Calculated properties

Crystal	Symmetry	Case	experiment	Method	Remark	V/N [Å³/atom]
tetragonal Hf2MnRh	P4/mmm, #123	-	-	DFT (PBEsol)	-	16
orthorhombic Al2PBi	Pmc2_1, #26	-	-	DFT (r2SCAN)	-	26
trigonal PtTeSe	P3m1, #156	-	-	HISS	doubtful: it relaxed to a cell whose proportions differ from the given one's by over 8%	25
monoclinic TlGaSSe	C2/m, #12	-	-	rVV10	-	26
monoclinic Nb5Hf	C2/m, #12	-1.5% uniaxial strain along [100]	-	HSE12s+SOC	-	19
rhombohedral MgCdHg3S5	R3m, #160	-3% biaxial strain in the (10-10) plane	-	DFT (PBEsol)	-	24
rhombohedral Ag2Pd3Sn2	R3m, #160	-	-	r2SCAN+D3(BJ)	-	18
wurtz-kesterite Ag2ZnSiS4	-	-2% uniaxial strain along [001]	-	hybrid DFT (HSE06)	-	21
GaAl3AsP2Sb	Amm2	-	-	MACE-MPA-0 (machine-learned potential)	-	23
trigonal CsKZrF6	P312, #149	-3% biaxial strain in the (10-10) plane	-	DFT (PBEsol)	-	22
hcp calcium	-	-	Ca (Fm-3m): volume 43.63 Å³/atom (299 K, diffraction)	SCAN+rVV10	-	43
TiNiCuAl	F-43m	-	-	DFT (PBEsol)	-	13
orthorhombic CdPbGeO4	Pmc2_1, #26	-	-	r2SCAN+rVV10	-	14
tetragonal BaWSe4	I4_1/a, #88	-	-	DFT-LDA	-	30
monoclinic InAu2Bi	Pm, #6	-	-	HSEsol	doubtful: it relaxed to a cell whose proportions differ from the given one's by over 8%	22
Heusler YPd2Sn	-	at 5 GPa	YPd2Sn (Fm-3m) at ambient pressure: volume 18.96 Å³/atom (diffraction)	PET-OMAD-S (machine-learned potential)	-	18
tetragonal Ta2Zr5	I4/mmm, #139	-	-	PET-MAD-S 1.6 (machine-learned potential)	-	22
B19 TiAu	Pmma	-	TiAu (Pm-3m): volume 17.23 Å³/atom (diffraction)	PET-OMat-S (machine-learned potential)	-	17
orthorhombic BaSrAl4S4Se4	C222, #21	at 2 GPa	-	DFT (PBEsol)	-	24
trigonal Nb2Mo2SSe7	P3m1, #156	-	-	GFN1-xTB (tight binding)	doubtful: it relaxed to a cell whose proportions differ from the given one's by over 8%	19
open-framework Si (Si24)	Cmcm	+1.6% uniaxial strain along [010]	unstrained Si (Fd-3m): volume 20.02 Å³/atom (300 K, diffraction)	hybrid DFT (HSE06)	-	22
rhombohedral Cs2Rb2BeP2	R-3m, #166	-	-	r2SCAN+D4	-	38
MnFe5	F-43m	at 5 GPa	-	CHGNet 0.3.0 (machine-learned potential)	-	11
Sc2PbS4	R-3m	-	Sc2PbS4 (Pnma): volume 21.40 Å³/atom (diffraction)	HSE06+D3(BJ)	-	24